Simulation summary

r2SCAN predicts that Sc₄PtGa₃ in Pmm2, no. 25 has a cell volume per atom of 19.3 Å^3/atom. r2SCAN gives ordered Ba₀.₅Sr₀.₅Ni₂Si in P6̄m2, no. 187 a cell volume per atom of 19.0 Å^3/atom. r2SCAN predicts that La₆GaGe₂ in Immm, no. 71 has a cell volume per atom of 30.8 Å^3/atom. r2SCAN predicts that MnCu6Zn2 in C2/m has a cell volume per atom of 12.2 Å^3/atom. r2SCAN predicts that MnPt₁₄Cu in P4/mmm, no. 123 has a cell volume per atom of 15.0 Å^3/atom. r2SCAN gives CuScSnS₃ in Cmc2₁, no. 36 a cell volume per atom of 20.4 Å^3/atom. r2SCAN predicts that Zr₂Co in Immm, no. 71 has a cell volume per atom of 18.9 Å^3/atom. Experimentally, Zr2Co (I4/mcm) has a volume of 18.62 Å³/atom (diffraction). r2SCAN gives CaPtCuGa₂ in I4̄m2, no. 119 a cell volume per atom of 18.2 Å^3/atom. r²SCAN+U gives TbMnO₄ in I4₁/amd, no. 141 a cell volume per atom of 13.2 Å^3/atom. r2SCAN predicts that La₈Ir₄Ag in C2/m, no. 12 has a cell volume per atom of 31.1 Å^3/atom. r2SCAN gives Ce3InC in Pm-3m a cell volume per atom of 25.7 Å^3/atom. As measured, it has a volume of 26.87 Å³/atom (diffraction). r2SCAN gives Ag₂Au₂Ga₃ in C2/m, no. 12 a cell volume per atom of 18.3 Å^3/atom.